Simulation summary

GaIn3N2As2 (Cm) by MS1 => calculated energy band gap 0.00 eV
1T-SnSe2 (P-3m1) by r²SCAN+D3(BJ) => volume 26.3 Å^3/atom; vs lab value: volume = 25.64 Å³/atom (diffraction)
orthorhombic perovskite InLaO3, biaxial ε_∥ = -1.2%, (001) plane by DFT (r2SCAN) => harmonic average of the effective mass of holes over crystal directions 1.012 m0, energy relative to the unstrained structure 3.148 meV per atom, avg. in-plane stress (+ = tension) -2.837 GPa
Li2IrMg (P4/mmm) by DFT (r2SCAN) => energy per atom referenced to the I4/mmm structure 25.36 meV per atom
Ge5Si4C (Imm2) by DFT (r2SCAN) => a-axis length 3.758 Å, lattice constant b 3.803 Å, lattice parameter c 26.85 Å, ρ 4.220 g/cm3, average nearest-neighbor distance 2.288 Å, minimum first-shell distance around Ge 2.189 Å
TaLaO4 (Cmc21) by HSE06+BSE (remark: doubtful) => lowest direct exciton binding energy 0.428 eV, n(589 nm) with excitonic effects 2.244
Ga2Ag3 (P-3m1) by DFT-PBEsol => E_f 0.04 eV/atom
MoVB2 (P-1) by PET-OMat-S (machine-learned potential) => total energy with respect to the Amm2-ordered phase 14.31 meV per atom
Cu2In2Te3S (C2) by DFT (r2SCAN) => volume 27.8 Å^3/atom
Al3NiCoIrZr3 (P-6), biaxial ε_∥ = +1.2%, (0001) plane by MS0 => density of states within about 0.2 eV of the Fermi energy 0.498 states/eV per atom
AgAlTe2 (I-42d), -3% biaxial strain in the (100) plane by PET-MAD-S 1.6+D3(BJ) (machine-learned potential) => volume 29.4 Å^3/atom; vs lab value: unstrained AgAlTe2 (I-42d): volume = 29.31 Å³/atom (diffraction)
ordered Mg0.8Cd0.2Te (P3m1) by DFT-PBEsol => harmonic average of the effective mass of holes over crystal directions 0.394 m0
Co3Ag4Cu (P2/m) by DFT (r2SCAN) => E_f 0.37 eV/atom
ZnHg2STe2 (I-4m2) by DFT (r2SCAN) => Voigt–Reuss–Hill shear modulus 17.02 GPa, polycrystalline Young's modulus (Hill) 45.68 GPa, elastic stiffness coefficient c11 77.98 GPa, elastic stiffness coefficient c12 26.09 GPa, elastic stiffness coefficient c13 41.21 GPa, elastic stiffness coefficient c33 61.63 GPa
In4NAs3 (P3m1), +1% uniaxial strain along [0001] by DFT (r2SCAN) => volume 25.2 Å^3/atom
2H-NbS2 (P63/mmc), +1% uniaxial strain along [11-20] by rev-vdW-DF2 => volume 18.9 Å^3/atom
Sc2SSe2 (R3m) by vdW-DF2 (remark: without LO-TO splitting) => highest phonon wavenumber at q = 0 (without LO–TO splitting) 303 cm^-1
PICl6 (P-421m), at 8 GPa by rev-vdW-DF2 => lowest photon energy hν with α ≥ 10 μm⁻¹ 2.827 eV, reflectance at 589 nm 19.98 %, RI at 589 nm 2.617, extinction coefficient k at 589 nm 0.000, RI at 193 nm 2.071, extinction coefficient k at 193 nm 0.768
Sn2Zn4Rh8CdMg (I4/mmm), with the lattice vectors of MgCdRh8Zn4Ge2 by hybrid DFT (HSE06) => calculated energy band gap 0.00 eV
CaB2O4 (Cccm) by DFT (r2SCAN) => ρ 3.087 g/cm3, average nearest-neighbor distance 1.614 Å, a-axis length 4.055 Å, lattice constant b 8.150 Å, lattice parameter c 8.185 Å, ⟨d_NN⟩ (O site, 2-fold coordination) 1.487 Å; vs lab value: CaB2O4 (calciborite, Pccn): density = 2.885 g/cm³ (X-ray density)
ScSi2 (C2/m) by hybrid DFT (HSE06) => calculated energy band gap 0.00 eV
La4AsSe7 (P-4m2), with the lattice vectors of La4AsTe7 by HISS => density of states within about 0.4 eV of the Fermi energy 0.169 states/eV per atom
CdSiBr6 (R-3) by DFT-PBEsol => E_f -0.78 eV/atom
Al4NiCo5Ti2 (I4/mmm) by HSE12s => calculated energy band gap 0.00 eV
Al3Pd2Hf3 (P-62m), [1-100] axis strained uniaxially by -1% by DFT-PBEsol => density of states within about 0.2 eV of the Fermi energy 0.560 states/eV per atom, energy relative to the unstrained structure 0.690 meV per atom, applied uniaxial stress (σ > 0 for tension) -0.946 GPa
Xe (P63/mmc) by HSE06+D3 => calculated energy band gap 7.38 eV; vs lab value: Xe (Fm-3m): band gap = 9.33 eV (limit of the j=3/2 exciton series)
HfCu2SSe2 (C2/m) by BEEF-vdW (remark: doubtful) => harmonic average of the effective mass of holes over crystal directions 0.860 m0
ZnHg2Cd3S6 (P3m1) by DFT (r2SCAN) => Voigt–Reuss–Hill shear modulus 17.12 GPa, polycrystalline Young's modulus (Hill) 46.98 GPa, elastic stiffness coefficient c11 82.04 GPa, elastic stiffness coefficient c12 50.30 GPa, elastic stiffness coefficient c13 46.12 GPa
NiAs-type ZrTe by PET-OMat-S (machine-learned potential) => volume 24.1 Å^3/atom; vs lab value: volume = 22.49 Å³/atom (diffraction)
ZrPbO3 (P21/m), [010] axis strained uniaxially by +1.2% by DFT (r2SCAN) => energy relative to the unstrained structure 0.743 meV per atom, applied uniaxial stress (σ > 0 for tension) 1.602 GPa
Y3ScGeBiTe2 (Pm) by hybrid DFT (HSE06) => density of states within about 0.2 eV of the Fermi energy 0.272 states/eV per atom
OsS2Cl12 (C2/m), on the lattice of OsS2Br12 by vdW-DF-C09 => net magnetization 0.13 μB/atom